Crystal	Symmetry	System	Method	Remark	Result	experimental value
MnS	R-3m	-	DFT-PBEsol	-	max. atomic spin moment ms 3.973 μB	MnS (α, Fm-3m): ordered moment 5 μB (for Mn, low temperature, neutron diffraction)
FeVO4 (iron vanadate)	Cmcm, #63	-	DFT (r2SCAN)	not the ground state	max. atomic spin moment ms 4.127 μB	FeVO4 (P-1): ordered moment 4.51 μB (for Fe, the largest of three sites, along the ellipse's major axis, at 2 K, by neutron diffraction)
MnNiF4	Cmmm, #65	neutral fluorine interstitial (F(i)), simulation box of 24 atoms	DFT-PBEsol	doubtful	max. atomic spin moment ms 4.343 μB	-
CrPtTe2	P-3m1	(11-20) surface, 8.4 Å film	HSEsol	-	max. atomic spin moment ms 3.849 μB	-
KCuBi2O6	R32, #155	-	DFT-PBE	-	max. atomic spin moment ms 0.122 μB	-
Ba3ZrHf2O9	P4/mmm, #123	vanadium on the hafnium site, sublattice concentration 1/4	RPBE	-	max. atomic spin moment ms 0.901 μB	-
MnPS3 (manganese phosphorus trisulfide)	C2/m, #12	-	vdW-DF	-	max. atomic spin moment ms 4.366 μB	ordered moment 4.43 μB (monoclinic layered, antiferromagnetic, for Mn, neutron powder diffraction)
Ti12Si12C23As	P3m1, #156	-	DFT-PBE	doubtful: the moment doesn't fit the electron count, so bands are partly filled on this k-mesh	max. atomic spin moment ms 0.134 μB	-
PdCrO2	C2/m, #12	-	hybrid DFT (HSE06)	-	max. atomic spin moment ms 2.344 μB	PdCrO2 (delafossite, R-3m): ordered moment 2.2 μB (single crystal, for Cr, 2 K, single-crystal neutron diffraction)
HfTiNbVO8	Cm, #8	-	DFT (r2SCAN)	-	max. atomic spin moment ms 1.514 μB; enthalpy of mixing ΔH_mix from the Cm end members HfTiV2O8 and HfTiNb2O8 -57.90 meV atom⁻¹	-
H4NiPdS2O10	P-1	-	hybrid DFT (HSE06)	-	max. atomic spin moment ms 1.780 μB	-
Sr3Fe2O5	Immm	-	hybrid DFT (HSE06)	-	max. atomic spin moment ms 3.353 μB	ordered moment 2.76 μB (for Fe, at 1.4 K, by neutron diffraction, on a powder)
Al4PAs3	Pmm2	neutral Al-on-P antisite, under -2.4% of biaxial strain in the (001) plane, 32-atom cell	hybrid DFT (HSE06)	-	max. atomic spin moment ms 0.000 μB	-
FeSbO4 (iron antimonate)	F222, #22	-	DFT (r2SCAN)	-	max. atomic spin moment ms 3.840 μB	-
Fe3Co2Al	P4/mmm	neutral C interstitial, 24-atom cell	DFT-PBEsol	doubtful: the result may have an error that comes from the set-up or the analysis	max. atomic spin moment ms 2.466 μB	-
AgBiMo2O8	I-4, #82	neutral copper interstitial defect (Cu(i)), simulation box of 24 atoms	DFT-PBEsol	-	max. atomic spin moment ms 0.114 μB	-